Calculated properties

- Pd2In3Pb (Pmma): a learned potential, at 300 K with vibrations, on a structure that the potential relaxed and DFT didn't volume at 300 K from a machine-learned potential including vibrational effects 22.26 Å³ per atom
- Tb3CuGeO7 (P63): r²SCAN mass per unit volume 8.24 g/cm3, formation energy with respect to competing phases 85 meV/atom
- KSi2N3 (Cmc21): r²SCAN heat of formation -1.1 eV per atom
- TiSiAs (P4/nmm): r²SCAN resistivity ρ at 300 K 22 micro-ohm cm
- RaPd2As2 (P4/mmm): r²SCAN mass per unit volume 8.38 g/cm3, formation energy with respect to competing phases -27 meV/atom, E_coh per atom 3.87 eV per atom, N(E_F) 0.23 per eV per atom
- RbBaInI4 (I212121): r2SCAN+rVV10 average volume per atom 42 Å³ per atom
- β-MoNi4: r²SCAN electron velocity at the Fermi level 2.00 10⁵ m/s
- K2TeOF4 (C2/c): r²SCAN mass per unit volume 3.49 g/cm3, E_coh per atom 3.75 eV per atom
- YBe2C (I41/amd): a learned potential, on a structure that the potential relaxed and DFT didn't volume after relaxation with a machine-learning interatomic potential instead of DFT 14.35 Å³ per atom, MLFF formation energy E_form of the MLFF-optimised structure without DFT re-optimisation -0.140 eV per atom, MLP-predicted formation energy with respect to competing phases for a structure relaxed by the MLP only, without DFT 195 meV/atom
- SrCaN (R3m): rev-vdW-DF2 mass per unit volume 3.02 g/cm3, formation energy with respect to competing phases 18 meV/atom, N(E_F) 0.32 per eV per atom
- SeO2 (Pmc21): HSE theoretical bandgap 4.8 eV
- NaZnAs (P63/mmc): r²SCAN heat of formation -0.5 eV per atom
- NbSe2Cl2 (P-1): vdW-DF-cx theoretical bandgap 0.8 eV
- Hg4TaCl6 (P-31m): r2SCAN+rVV10 average volume per atom 25 Å³ per atom
- Au3InBi2 (P3m1): GGA-PBE magnetization M 0.0 μ_B/atom
- BaUO2Br6 (P21): r²SCAN magnetization M 0.0 μ_B/atom
- LiZnBO3 (C2/c): r²SCAN heat of formation -2.3 eV per atom
- LuPd2Zn (Fm-3m): r²SCAN heat of formation -0.8 eV per atom
- K2GaSbSe4 (C2): r²SCAN average volume per atom 29 Å³ per atom
- Cs2GaF5 (P4/mmm): r²SCAN magnetization M 0.0 μ_B/atom
- AgAl2AsTe2 (I-4m2): r2SCAN+rVV10 mass per unit volume 4.94 g/cm3, E_coh per atom 3.54 eV per atom
- ZrSnS3 (Pnma): r2SCAN+rVV10 average volume per atom 24 Å³ per atom [observed: volume = 23.63 Å³/atom (295 K, diffraction)]
- ThGe2N4 (I-4): r²SCAN high-frequency dielectric constant 5.98, minimum optical vibrational frequency 129 1/cm, highest phonon frequency at Γ with the non-analytical term correction 835 1/cm, negative-permittivity bandwidth in the 770–1250 cm⁻¹ range 2 1/cm
- LiZnGa (P63/mmc): r²SCAN formation energy with respect to competing phases 29 meV/atom, N(E_F) 0.23 per eV per atom